Crystal, Space group, expt., Functional, Magnetic moment [μ_B/atom]
Pt3Fe, "P4/mmm, #123", "Fe0.25Pt0.75 (alloy, Fm-3m): saturation moment per atom 0.94 μB (4.2 K, magnetization)", LDA (VWN), 0.0